rock salt PbSe (space group No. 225), (110)-plane biaxial strain: -1.2% by PBEsol → V/N 28.0 A^3/atom; vs measured: unstrained PbSe (Fm-3m): volume 28.67 Å³/atom (298 K, diffraction)
monoclinic SrGeAs2O8 (space group No. 12) by r2SCAN → V/N 13.1 A^3/atom
InGaSe2 (space group P3m1) by HSE06+D3 → V/N 27.4 A^3/atom
cubic LiMoOsAl (space group No. 216) by LDA → V/N 13.4 A^3/atom
trigonal Cd2ZnTe3 (space group No. 156) by PBEsol → V/N 32.0 A^3/atom
tetragonal MgZn2O3 (space group No. 139), (001)-plane biaxial strain: +1.5% by WC → V/N 9.8 A^3/atom
NaKHgTe (space group F-43m) by AM05 → V/N 30.5 A^3/atom
hexagonal LiBaP (space group No. 194) by r2SCAN → V/N 25.6 A^3/atom
cubic NaLuRuH6 (space group No. 216) by mBEEF → V/N 9.0 A^3/atom
rhombohedral ordered In0.2Ga0.8P (space group No. 160) by SOGGA → V/N 20.9 A^3/atom
Hg2Zn3Se4Te (space group R3m), +0.5% biaxial strain in the (0001) plane by PBEsol → V/N 26.2 A^3/atom
CaF2 (space group Fm-3m) by r2SCAN → V/N 13.5 A^3/atom; vs measured: volume 13.50 Å³/atom (100 K, diffraction)
orthorhombic NbAuAg (space group No. 67) by SevenNet-0 (machine-learned potential) (remark: doubtful: it relaxed to a cell whose proportions differ from the given one's by over 8%) → V/N 18.4 A^3/atom
RbH2SI (space group Pmma) by mBEEF → V/N 34.8 A^3/atom
TiCrC2 (space group R3m) by vdW-DF3-opt2 → V/N 9.2 A^3/atom
hexagonal MgScAu2 (space group No. 194) by LDA → V/N 18.4 A^3/atom
orthorhombic Cd4SnS5 (space group No. 44) by PBEsol → V/N 26.1 A^3/atom
rhombohedral Zr2WTa3 (space group No. 166) by rev-vdW-DF2 → V/N 19.6 A^3/atom
rhombohedral Ir4Ni (space group No. 166) by HISS → V/N 13.2 A^3/atom
2H-VTe2 by r2SCAN+rVV10 → V/N 26.2 A^3/atom; vs measured: VTe2 (C2/m): volume 24.47 Å³/atom (diffraction)
wurtzite BeO (space group No. 186), (10-10)-plane biaxial strain: +2% by r2SCAN → V/N 7.1 A^3/atom; vs measured: unstrained BeO (P63mc): volume 6.90 Å³/atom (diffraction)
orthorhombic TlHBr (space group No. 71) by WC → V/N 33.0 A^3/atom
monoclinic ordered In0.5Ga0.25Al0.25As0.75P0.25 (space group No. 8), (001)-plane biaxial strain: +2% by MACE-MPA-0+D3(BJ) (machine-learned potential) → V/N 25.3 A^3/atom
tetragonal NaMgBiO4 (space group No. 82), at 20 GPa by PET-OMat-S (machine-learned potential) → V/N 11.6 A^3/atom
MoVTe4 (space group P-6m2) by optB86b-vdW → V/N 25.2 A^3/atom
orthorhombic ordered In0.25Al0.75P0.75Sb0.25 (space group No. 25), (001)-plane biaxial strain: -1.5% by r2SCAN → V/N 23.4 A^3/atom
tetragonal AgAlO2 (space group No. 122) by PET-MAD-S 1.6 (machine-learned potential) → V/N 12.7 A^3/atom; vs measured: AgAlO2 (P63/mmc): volume 11.09 Å³/atom (diffraction)
tetragonal La2Pd2PBiO2 (space group No. 99), at 5 GPa by PET-OMAD-S (machine-learned potential) → V/N 17.9 A^3/atom
orthorhombic Ba3SnO (space group No. 74) by r2SCAN → V/N 32.7 A^3/atom; vs measured: Ba3SnO (Pm-3m): volume 32.34 Å³/atom (diffraction)
orthorhombic Zr2HfN (space group No. 71) by mBEEF → V/N 17.8 A^3/atom
monoclinic KAsF4 (space group No. 5), (001)-plane biaxial strain: +0.75% by r2SCAN → V/N 17.1 A^3/atom
ScRuCo2C (space group P4/mmm) by PET-OMat-S (machine-learned potential) → V/N 11.9 A^3/atom